Computed values

PBEsol predicts that tetragonal GdAg2In intermetallic (space group P4/mmm) (ordering with P4/mmm symmetry, 67% of pairs unlike) has a volume per atom of 21.4 A^3/atom. In experiments on GdAg2In (Fm-3m), the volume is 21.12 Å³/atom (diffraction). PBEsol gives Na4MgSi2Se6 (space group C2) (-3% uniaxial strain along [100], other dimensions held) (remark: doubtful) a hole conductivity effective mass (directional harmonic mean) of 1.189 m0. r2SCAN gives hexagonal ZrCu2Pb intermetallic (space group P6_3/mmc) a ΔE_f of -0.11 eV atom⁻¹. r2SCAN gives Ta8BP3 (space group P422) an a of 5.937 Å, a c-axis length of 5.108 Å, a calculated density of 14.31 g/cc and a mean distance to the closest neighbouring atom of 2.519 Å. r2SCAN predicts that cubic nickel orthotitanate (space group Fd-3m) has a net spin moment of 0.57 Bohr magnetons per atom. HSE06 gives tetragonal cesium chromium selenide (Cs4CrSe4) (space group I-42m) (with the lattice vectors of Cs4CrTe4) a calculated electronic band gap of 1.97 eV. BEEF-vdW predicts that Zn2V3MnO8 (space group R-3m) (-0.75% biaxial strain in the (0001) plane) has a net spin moment of 0.71 Bohr magnetons per atom. r2SCAN+SOC gives CsCl-type iron monoaluminide ((111) plane strained biaxially by +0.8%) (remark: doubtful: the run may have ended in a false, metastable or unconverged electronic or spin state) a density of states within about 0.2 eV of the Fermi energy of 1.201 states/eV per atom, a largest single-site spin moment (m_max) of 1.896 μ_B and a largest absolute orbital contribution to an atom's magnetic moment of 0.072 μ_B. When unstrained FeAl (Pm-3m) is measured, the ordered moment is 0 μB (for Fe). PBEsol predicts that rhombohedral C1 Hf1 N4 Zr4 (space group R3m) (uniaxially strained by +1% along [1-100]) has a density of states within about 0.2 eV of the Fermi energy of 0.305 states/eV per atom, an E_strained − E_unstrained of 1.279 meV/atom and a uniaxial stress σ (positive in tension) of 3.695 GPa. LDA gives rhombohedral Y2Zn17 intermetallic (space group R-3m) ((0001) plane strained biaxially by -1.2%) a density of states within about 0.4 eV of the Fermi energy of 0.212 states/eV per atom, an E_strained − E_unstrained of 3.945 meV/atom and a ⟨σ_∥⟩ (tension positive) of -3.754 GPa. PET-OMat-S+D3(BJ) (machine-learned potential) gives rhombohedral C4 Cl3 Co1 Ge1 O4 (space group R3) a K_0 of 8 GPa. r2SCAN predicts that triclinic Fe4Co6MnPd5 intermetallic (space group P-1) has a net spin moment of 1.76 Bohr magnetons per atom. PBEsol gives Y2Si2O7 (space group P21/m) (+6.75% shear strain between [001] and [010]) a hole conductivity effective mass (directional harmonic mean) of 4.545 m0, an E_strained − E_unstrained of 14.26 meV/atom and a shear component of the stress tensor of 5.253 GPa. PBEsol+DMFT gives tetragonal Mn1 Na2 Se4 Si1 (space group P-4) a maximum dynamically screened moment of a d shell in the paramagnetic state of 4.792 μ_B and a largest instantaneous d-shell magnetic moment of 4.814 μ_B. PBEsol gives monoclinic Pd4Co3Sn2 intermetallic (space group C2/m) a volume per atom of 14.3 A^3/atom. r2SCAN predicts that tetragonal V5WFe4 intermetallic (space group P4/mmm) (remark: doubtful) has a density of states within about 0.2 eV of the Fermi energy of 0.704 states/eV per atom, a degree of spin polarisation around E_F of 16.27 %, a largest single-site spin moment (m_max) of 2.598 μ_B and an orbital moment of the most magnetic element of 0.049 μ_B.